compound  symmetry  case  experiment  functional  calculated widest gap near the Fermi level [eV]  calculated gap between filled and empty levels [eV]
alpha-MoO3  Pnma  -  band gap 3.2 eV (orthorhombic alpha-MoO3)  rVV10  1.850  1.850
Cu2CdSnS2Se2  Fmm2  chlorine at the selenium position, site fraction 1/8  -  PBEsol+D3(BJ)  0.209  0.000